orthorhombic PtSi (space group Pnma) by MACE-MPA-0 (machine-learned potential) -> V/N 15.2 Å3/atom; vs observed: volume = 14.95 Å³/atom (diffraction)
NbNiPd (space group Pmmm), 1 + 1 superlattice by LDA -> formation enthalpy -0.34 eV per atom
HfZrC2 (space group P63/mmc) by LAK (remark: doubtful: it includes the strain energy of another functional's geometry) -> formation enthalpy -0.91 eV per atom
monoclinic NaPoSeS (space group P2/c), 2 + 2 superlattice by MS2 (remark: doubtful: it includes the strain energy of another functional's geometry) -> formation enthalpy -0.56 eV per atom
rhombohedral NbSeS (space group R3̄m), 2 + 2 superlattice by rev-vdW-DF2 -> V/N 20.8 Å3/atom
rhombohedral ordered Cd₀.₇₅Mg₀.₂₅Se (space group R3m) by PET-MAD-S 1.6 (machine-learned potential) -> formation enthalpy -0.94 eV per atom
orthorhombic TiVB₂ (space group Amm2), 1 + 1 superlattice by WC (remark: doubtful: it includes the strain energy of another functional's geometry) -> formation enthalpy -0.88 eV per atom
tetragonal TaMnNi₂ (space group I4/mmm) by rSCAN -> V/N 12.6 Å3/atom